Within r²SCAN, TiO2 in P3221 (on the lattice of SnO2) is found to have a calculated smallest direct gap of 3.938 eV. Experimentally, unstrained TiO2 (anatase, I41/amd) has a smallest direct gap of 3.5 eV. Within PBE+D3, monoclinic ordered Ga₁.₅Al₀.₅O₃ in Cm is found to have a calculated smallest direct gap of 2.450 eV. As measured, Ga1.5Al0.5O3 (alloy, monoclinic beta, C2/m) has a band gap of 5.15 eV (film, XPS energy loss onset). Within PBEsol+D3, trigonal SnSSe in P3m1 is found to have a calculated smallest direct gap of 0.875 eV. cubic perovskite RbPbBr₃ was studied in PBE0@PBE, where its calculated smallest direct gap equals 2.940 eV. Within LDA, rhombohedral InF₃ in R-3c (pressurized to 8 GPa) is found to have a calculated smallest direct gap of 4.086 eV. As measured, InF3 (R-3c) at ambient pressure has a band gap of 8.2 eV. A freestanding sheet of SnPbSSe (+0.75% equibiaxial in-plane strain) was studied in HSE06@PBE, where its calculated smallest direct gap equals 1.812 eV. Within PBE0@PBE, monoclinic In₂GeSiO₇ in Cm (under biaxial strain of +1.2% in the (010) plane) is found to have a calculated smallest direct gap of 4.630 eV. Within LDA, α-Ga₂O₃ in R-3c (+1.6% (0001) biaxial strain, out-of-plane dimension fixed) is found to have a calculated smallest direct gap of 2.523 eV. Experiment gives unstrained Ga2O3 (α (corundum), R-3c) a smallest direct gap of 5.3 eV. monoclinic HfSn₂GeO₈ in Cm was studied in GGA-PBE, where its calculated smallest direct gap equals 2.141 eV. orthorhombic Al₄PAs₂Sb in Pmm2 was studied in HSE, where its calculated smallest direct gap equals 1.427 eV. Within HSE, perovskite CsCdF₃ (under biaxial strain of -2.4% in the (001) plane) is found to have a calculated smallest direct gap of 6.905 eV. Within PBE0@PBE, trigonal Al₄Te₂SeS in P3m1 (under biaxial strain of +1.6% in the (0001) plane) is found to have a calculated smallest direct gap of 2.223 eV. hexagonal ordered Ge₁.₅Si₁.₅N₄ in P-6 (under biaxial strain of +1.5% in the (0001) plane) was studied in GGA-PBEsol, where its calculated smallest direct gap equals 2.607 eV. Within GGA-PBEsol, monoclinic InAl₂N₃ in Cm is found to have a calculated smallest direct gap of 1.647 eV. Within mBJ, monoclinic ZnWO₄ in P2/c (under biaxial strain of -0.5% in the (001) plane) is found to have a calculated smallest direct gap of 3.791 eV. Within GGA-PBE, cubic Ge₂Ta₂O₇ in Fd-3m is found to have a calculated smallest direct gap of 2.384 eV. Within WC, orthorhombic RuSe₂ in Pnnm (at the lattice parameters of FeSe₂) is found to have a calculated smallest direct gap of 1.172 eV. Within PBE0, orthorhombic Sc₂InGaN₄ in Cmmm is found to have a calculated smallest direct gap of 2.232 eV. Within HSE06@PBE, In4Ga4S3Se5 in P3m1 is found to have a calculated smallest direct gap of 1.234 eV. orthorhombic SrCaTiSnO₆ in Pmmm (pressurized to 10 GPa) was studied in GGA-PBE, where its calculated smallest direct gap equals 3.238 eV. Within GW (G0W0@PBE), trigonal Mo₂SSe₂Te in P3m1 is found to have a calculated smallest direct gap of 1.184 eV. Within GGA-PBE, trigonal ScInGaN₃ in P3m1 is found to have a calculated smallest direct gap of 1.446 eV. tetragonal SrCaHf₂O₆ in P4/mmm was studied in PW91, where its calculated smallest direct gap equals 3.712 eV. rhombohedral NaBiO₂ in R-3m was studied in GGA-PBE, where its calculated smallest direct gap equals 1.578 eV.